Task: estimate the MACE-MPA-0 (machine-learned potential) result for hexagonal Au1 Na1 Te1 in #194 (+0.5% uniaxial deformation along [0001]).
Answer: total energy per atom referenced to zero strain 0.050 meV atom⁻¹ and axial stress under uniaxial loading (tensile positive) 0.117 GPa

Experiment gives Mg0.5Zn0.5O (alloy) a band gap of 4.5 eV (film).
Q: What does WC give for MgZnO2 in P3m1?
A: The calculated electronic band gap is 1.6 eV.

Q: What does PBE+U give for orthorhombic Ba4 Mn1 Nb1 O8 in #65?
A: The net spin moment is 0.0 μ_B/atom.

Q: What does TPSS give for tetragonal K1 Ni1 P1 S4 in #136 (+3% (001) biaxial strain, out-of-plane dimension fixed) (remark: doubtful)?
A: The hole effective mass (harmonic mean over directions) is 4.732 mₑ.

Q: What does LAK give for hexagonal Hf5 N6 Zr1 in #187?
A: The N(E) within ~0.4 eV of E_F is 0.234 states/eV per atom.

Q: What does DFT-PBEsol give for tetragonal Cs1 P2 V2 in #139?
A: The heat of formation is -0.5 eV/atom.

Task: estimate the DFT (r2SCAN) result for tetragonal Cd2 S1 Se3 Sn2 in #139 (at 1 GPa).
Answer: mean atomic volume 24 A^3/atom

Task: estimate the PET-OMAD-S+D3(BJ) (machine-learned potential) result for orthorhombic As1 Ga1 In2 Sb2 in #44.
Answer: polycrystalline shear modulus in the Voigt-Reuss-Hill approximation 21.85 GPa, VRH Young's modulus 57.46 GPa, ν (Hill average) 0.315, H_V (empirical estimate) 3.300 GPa, longitudinal acoustic velocity (polycrystalline average) 3.715 km/s and v_t (polycrystal) 1.932 km/s

Task: estimate the HSE06@PBE result for an isolated sheet of Mo1 Se1 Te1 (in-plane uniaxial ε = -1.2%, ⊥ shortest lattice translation).
Answer: calculated electronic band gap 1.6 eV

Task: estimate the rigid-ion Morse (force field) result for orthorhombic Ba3 O9 Ti2 Zr1 in #25 (-0.8% uniaxial deformation along [010]) (remark: doubtful).
Answer: mean atomic volume 13 A^3/atom

Task: estimate the PET-OMat-S (machine-learned potential) result for trigonal Ge1 N2 Zn1 in #156.
Answer: energy difference ΔE with respect to the Ima2 phase -240.5 meV atom⁻¹

Task: estimate the DFT-PBEsol result for trigonal Co1 Fe1 Ni1 in #156 (+1% uniaxial deformation along [0001]).
Answer: mean atomic volume 11 A^3/atom

Q: What does HSE06@PBE give for antifluorite Li2Se?
A: The calculated direct band gap is 4.292 eV.

Q: What does hybrid DFT (HSE06) give for SnSi3Ge4 in Amm2 (-2.4% biaxial strain in the (010) plane)?
A: The calculated electronic band gap is 0.2 eV.

Task: estimate the RPBE result for VWC in Pmn21 (-0.8% uniaxial strain along [100]).
Answer: calculated electronic band gap 0.0 eV

Task: estimate the DFT-PBE result for hexagonal Br3 Cd2 Cl3 Cs2 in #187 (+3% (10-10) biaxial strain, out-of-plane dimension fixed).
Answer: total energy per atom referenced to zero strain 4.412 meV atom⁻¹ and average in-plane stress (tensile positive) 0.753 GPa

Task: estimate the MACE-MPA-0 (machine-learned potential) result for monoclinic Cr1 Ge1 Mn1 P1 in #8 (remark: doubtful: it relaxed to a cell whose proportions differ from the given one's by over 8%).
Answer: polycrystalline shear modulus in the Voigt-Reuss-Hill approximation 62.81 GPa, VRH Young's modulus 146.4 GPa, ν (Hill average) 0.165, longitudinal acoustic velocity (polycrystalline average) 4.821 km/s, v_t (polycrystal) 3.053 km/s and elastic Debye temperature θ_D 425.5 K

Q: What does DFT-PBEsol give for orthorhombic Cd1 In1 Ni2 Zr1 in #65 (-1% uniaxial deformation along [001])?
A: The N(E) within ~0.2 eV of E_F is 0.588 states/eV per atom.

Q: What does TPSS give for CdSiMoO6 in P312 (remark: doubtful)?
A: The hole effective mass (harmonic mean over directions) is 1.113 mₑ.

In experiments on SnTe (Fm-3m), the density is 6.445 g/cm³ (cubic, 298 K) and a = 6.318 Å.
Q: What does DFT-PBEsol give for rock-salt SnTe in #225?
A: The density ρ is 6.576 g/cm^3, the mean nearest-neighbour (NN) spacing is 3.145 Å, the cell length a is 6.290 Å and the average Sn-site bond length (6 nearest neighbors) is 3.145 Å.

Q: What does DFT-PBEsol give for orthorhombic ordered Sc0.75In0.25N in #65 (biaxially strained by -2.4% in the (001) plane)?
A: The hole effective mass (harmonic mean over directions) is 0.382 mₑ, the total energy per atom referenced to zero strain is 19.52 meV atom⁻¹ and the average in-plane stress (tensile positive) is -11.72 GPa.

Task: estimate the DFT (LDA) result for GeZr2O6 in C2 (remark: doubtful: it includes the strain energy of another functional's geometry).
Answer: heat of formation -2.9 eV/atom

Task: estimate the DFT (LDA) result for monoclinic Mo3 Se3 Te5 W1 in #6 (+3% (001) biaxial strain, out-of-plane dimension fixed).
Answer: N(E) within ~0.4 eV of E_F 0.367 states/eV per atom

Task: estimate the SevenNet-l3i5 (machine-learned potential) result for alpha-GeTe in R3m (at 1.5 GPa).
Answer: minimum optical phonon frequency ω_min at the Γ point (imaginary modes negative) 92.41 cm^-1

Q: What does DFT (LDA) give for trigonal C4 Si3 Ti1 in #156 (uniaxially strained by -4.5% along [11-20], zero transverse strain)?
A: The mean nearest-neighbour (NN) spacing is 1.859 Å, the shortest center-to-vertex distance in the C coordination polyhedron is 1.842 Å and the first-shell C bond distance (max.) is 2.042 Å.

In experiments on unstrained Mn2Sb (Cu2Sb (C38) type, P4/nmm), the saturation moment per atom is 0.624 μB (extrapolated to 0 K, magnetization).
Q: What does DFT-PBE give for tetragonal Mn2Sb in P4/nmm (-1.5% uniaxial strain along [001])?
A: The net spin moment is 0.0 μ_B/atom.

Q: What does DFT (LDA) give for orthorhombic In4 S1 Se1 Te2 in #42?
A: The mean atomic volume is 28 A^3/atom.

Experiment gives unstrained GaSe (P63/mmc) a smallest direct gap of 1.97 eV (powder, diffuse reflectance).
Task: estimate the HSE06@PBE result for β-GaSe in #194 ([1-100]–[0001] shear strain: +2.25%).
Answer: calculated direct band gap 1.594 eV

As measured, unstrained CoAl (β, Pm-3m) has a = 2.854 Å. As measured, unstrained CoAl (B2, Pm-3m) has a density of 6.14 g/cm³ (from lattice parameters).
Q: What does DFT-PBE give for B2 CoAl (+1% uniaxial deformation along [111])?
A: The cell length a is 2.857 Å, the density ρ is 6.117 g/cm^3, the mean nearest-neighbour (NN) spacing is 2.468 Å, the shortest center-to-vertex distance in the Al coordination polyhedron is 2.468 Å, the first-shell Al bond distance (max.) is 2.494 Å and the ⟨ε_⊥⟩ is -0.185 %.

Task: estimate the DFT-PBEsol result for monoclinic Ir2 Pt1 Si4 Ti1 in #6.
Answer: heat of formation -0.5 eV/atom

Task: estimate the DFT-PBEsol result for orthorhombic Ge1 N1 V3 in #63 (at 10 GPa).
Answer: mean atomic volume 11 A^3/atom

Task: estimate the DFT-PBE result for tetragonal Hg1 P6 Sn3 Zn2 in #115 (biaxially strained by -1.5% in the (001) plane).
Answer: ε_zz (z normal to the (001) plane) 1.439 %